Computed values

CdHgSSe (R3m), (11-20) surface, 6.4 Å film by DFT (r2SCAN) -> IP 5.81 eV
ZnTe, (10-10) film, about 11 Å thick, with O for the outermost Te by DFT-PBE -> IP 5.13 eV
tetradymite-type Sb2SeTe2 (R-3m), sheet, 1 layer by r2SCAN+D4 -> IP 5.08 eV
InP (indium monophosphide), (110) surface plane, thickness t = 8.4 Å by revTPSS -> IP 5.23 eV; vs experiment: ionisation energy = 5.69 eV ((110) face, photoelectric threshold)
(0001)-oriented corundum-type diindium trioxide surface, thickness t = 4.9 Å by PBEsol+D3(BJ) -> IP 5.79 eV; vs experiment: In2O3 (Ia-3): ionisation energy = 8.15 eV
w-BN (P63mc), (11-20) surface, 7.7 Å film by HSE06@PBE -> IP 7.53 eV
alpha-platinic oxide (P6$_3$mc), 2D sheet, 5L by PBE+D3(BJ) (remark: doubtful) -> IP 6.82 eV
gamma-GaSe (R3m), sheet, 2 layers by WC -> IP 5.32 eV; vs experiment: GaSe (phase not stated): ionisation energy = 5.4 eV
(100)-oriented Ag$_3$Cl$_4$Li surface (C2/m), thickness t = 12.8 Å by DFT-PBE -> IP 6.09 eV
Al2PAs (Pmn21), (110) surface, 3.4 Å film by PW91 -> IP 5.79 eV
(11$\bar{2}$0)-oriented ordered Ga$_{0.5}$Al$_{0.5}$P surface (R3m), thickness t = 3.9 Å by DFT-PBE -> IP 5.82 eV
InAlN2 (Pmn21), (100) surface, 6.6 Å film by DFT (LDA) -> IP 5.86 eV
ZrTiS6, sheet by hybrid DFT (HSE06) (remark: doubtful) -> IP 6.28 eV
(100)-oriented ordered Hf$_{0.5}$Ti$_{0.5}$O$_2$ surface (I$\bar{4}$m2), thickness t = 7.8 Å by hybrid DFT (HSE06) -> IP 7.92 eV
NaNO$_2$ (sodium nitrite) (Imm2), (010) surface plane, thickness t = 10.8 Å by DFT-PBEsol -> IP 6.27 eV
HfSnO4 (P21/c), (010) surface, 9.6 Å film by HSE06@PBE -> IP 9.10 eV
YSc4N5 (I4/m), (001) surface, 6.8 Å film by DFT (r2SCAN) -> IP 3.50 eV
Mg4ZnO5 (Immm), (010) surface, 8.4 Å film by HSE06@PBE -> IP 6.33 eV
AlNO4 (P21), (001) surface, 7.9 Å film by DFT (r2SCAN) -> IP 8.59 eV
HgSe (mercury(II) selenide), (110)-oriented film, ~9 Å thick, outermost Se replaced by S by hybrid DFT (HSE06) -> IP 6.00 eV
PtS$_2$ (platinum disulphide) (P$\bar{3}$m1), 2D sheet, 4L by DFT (LDA) -> IP 5.52 eV
CdGeN$_2$ (cadmium germanium nitride) (P3m1), (11$\bar{2}$0) surface plane, thickness t = 6.6 Å by DFT-PBEsol -> IP 5.19 eV
vacancy-ordered double perovskite cesium hexabromoplatinate(IV), (110) surface plane, thickness t = 7.8 Å by DFT (r2SCAN) -> IP 6.67 eV
(010)-oriented N$_2$OTi$_2$ surface (Cc), thickness t = 5.1 Å by DFT-PBEsol -> IP 5.96 eV